Formula  Symmetry  Case  Functional  Remark  Result  experimental value
CuInO  P2<sub>1</sub>/m, #11  -  r²SCAN  -  shortest Cu–neighbor distance in the first coordination shell 1.829 angstrom; d<sub>max</sub> from Cu to its first coordination shell 1.873 angstrom  -
CoNi<sub>2</sub>Pd  P4/mmm, #123  +2% biaxial strain in the (001) plane  LDA  -  average DOS within approximately ±0.2 eV of the Fermi level 1.210 states/eV per atom; average Fermi velocity 2.839 10⁵ m/s; spin polarization ratio near the Fermi energy -64.28 %; maximum local spin moment 1.760 Bohr magnetons  -
FeGaSn  Pmmm, #47  -  rMS-RPBEl  not the ground state; doubtful: it includes the strain energy of another functional's geometry  E<sub>form</sub> 0.10 eV atom⁻¹  -
Cd<sub>4</sub>Hg<sub>2</sub>S<sub>3</sub>Se<sub>3</sub>  P3m1, #156  -  HSE06  -  E<sub>form</sub> -0.57 eV atom⁻¹  -
Cr<sub>5</sub>Mo<sub>3</sub>  P4/mmm, #123  -  PET-OMat-S (machine-learned potential)  -  E<sub>form</sub> 0.07 eV atom⁻¹  -
MoPd<sub>4</sub>W  P4/mmm, #123  +3% shear strain between [001] and [110]  PBEsol  -  optical reflectivity at a wavelength of 589 nm 57.55 %; refractive index at a wavelength of 589 nm 2.584; absorption index k at 589 nm 3.392; refractive index at a wavelength of 193 nm 0.990; absorption index k at 193 nm 2.270  -
Ti2Co3Al  P4/mmm  -2.25% biaxial strain in the (001) plane  HSE12s  doubtful  net spin moment 0.46 Bohr magnetons per atom  -
C<sub>3</sub>H<sub>3</sub>N<sub>7</sub>S<sub>3</sub>  P-1, #2  -  optB88-vdW  -  calculated minimum direct band gap 0.874 eV  -
Co<sub>2</sub>MgTa  Fm-3m, #225  -  MN12-SX  -  average DOS within approximately ±0.2 eV of the Fermi level 0.215 states/eV per atom; spin polarization ratio near the Fermi energy 96.65 %; maximum local spin moment 1.291 Bohr magnetons  -
Co<sub>3</sub>Cu<sub>3</sub>Sn<sub>2</sub>  Pmmm, #47  +1% uniaxial strain along [010]  PBEsol  -  cell volume per atom 12.9 Å^3/atom  -
Nb<sub>4</sub>O<sub>5</sub>  P4<sub>2</sub>/nmc, #137  +2.4% biaxial strain in the (100) plane  MGGAC  -  calculated energy gap 0.00 eV  -
O3-NaO<sub>2</sub>Rh  R-3m, #166  -  CHGNet 0.3.0 (machine-learned potential)  -  cell volume per atom 11.2 Å^3/atom  volume = 10.75 Å³/atom (diffraction)
NRhSr<sub>2</sub>Zn  P4/mmm, #123  -  r²SCAN  -  average DOS within approximately ±0.2 eV of the Fermi level 0.395 states/eV per atom  -
Al<sub>6</sub>AsSb<sub>5</sub>  Cm, #8  -  PET-MAD-S 1.6 (machine-learned potential)  without LO-TO splitting  top zone-centre optical mode 334 cm^-1  -
C2H4N2Se2  P21/c  -  rVV10  -  cell volume per atom 13.5 Å^3/atom  -
Au<sub>2</sub>Ni<sub>3</sub>Ti  Cmmm, #65  -  PBEsol  without LO-TO splitting  top zone-centre optical mode 271 cm^-1  -